First-principles data

Compound	Space group	Case	measured	Functional	Result
CuSe	P4/nmm	+1.6% uniaxial strain along [110]	-	PBE+D3(BJ)	lowest optical phonon frequency at Γ (imaginary shown as negative) 105.5 1/cm
ordered Si0.5Ge0.5	Cm	under biaxial strain of -0.8% in the (010) plane	-	MACE-MPA-0 (machine-learned potential)	lowest optical phonon frequency at Γ (imaginary shown as negative) 99.36 1/cm
Ga2BiN3	P3m1	-	-	r²SCAN	lowest optical phonon frequency at Γ (imaginary shown as negative) 27.12 1/cm
YScAl2N4	P4/mmm	-	-	PET-OMAD-S (machine-learned potential)	lowest optical phonon frequency at Γ (imaginary shown as negative) -264.6 1/cm
cubic perovskite RbZnF3	Pm-3m	+2.25% shear strain between [110] and [001]	unstrained RbZnF3 (Pm-3m): refractive index 1.508 (powder, at 589 nm, grain immersion)	GGA-PBEsol	lowest optical phonon frequency at Γ (imaginary shown as negative) 111.8 1/cm; relative permittivity εr (electronic contribution, averaged over directions) 2.545; mean long-wavelength refractive index 1.595
Ga3AlAs4	I-42m	+1% uniaxial strain along [100]	-	MACE-MPA-0 (machine-learned potential)	lowest optical phonon frequency at Γ (imaginary shown as negative) 84.70 1/cm
Nb5C2N3	R-3m	-	-	SevenNet-l3i5 (machine-learned potential)	lowest optical phonon frequency at Γ (imaginary shown as negative) 78.90 1/cm
cubic K3Sb	Fm-3m	pressurized to 3 GPa	-	r²SCAN	lowest optical phonon frequency at Γ (imaginary shown as negative) 85.78 1/cm
GaP	R-3m	pressurized to 12 GPa	GaP (F-43m) at ambient pressure: refractive index 3.0137 (at 4000 nm, minimum deviation); GaP (phase not stated) at ambient pressure: electronic permittivity 8.8599 (single crystal, 87 K, infrared optical measurement)	LDA	lowest optical phonon frequency at Γ (imaginary shown as negative) 50.02 1/cm; relative permittivity εr (electronic contribution, averaged over directions) 11.96; mean long-wavelength refractive index 3.459
Ta2WMoC4	Amm2	-	-	PET-OMat-S (machine-learned potential)	lowest optical phonon frequency at Γ (imaginary shown as negative) 143.2 1/cm
Sn3S2Se	I4/mmm	-	-	PET-OMat-S (machine-learned potential)	lowest optical phonon frequency at Γ (imaginary shown as negative) -61.59 1/cm
Co7Si4	P-6m2	-	-	MACE-MPA-0 (machine-learned potential)	lowest optical phonon frequency at Γ (imaginary shown as negative) 85.62 1/cm
GeSi7	P-43m	-1.5% biaxial strain in the (001) plane	-	PET-OMat-S (machine-learned potential)	lowest optical phonon frequency at Γ (imaginary shown as negative) 120.0 1/cm
ordered Mg0.5Zn0.5O	R3m	under biaxial strain of +2.4% in the (0001) plane	-	GGA-PBEsol	lowest optical phonon frequency at Γ (imaginary shown as negative) 123.3 1/cm; relative permittivity εr (electronic contribution, averaged over directions) 3.999; mean long-wavelength refractive index 2.000; birefringence (ne − no) -0.058
GaOs2P	P2_1	-	-	MACE-MPA-0 (machine-learned potential)	lowest optical phonon frequency at Γ (imaginary shown as negative) 83.58 1/cm
Fe8Mo3Ti	P3m1	-	-	PET-OMat-S (machine-learned potential)	lowest optical phonon frequency at Γ (imaginary shown as negative) 97.95 1/cm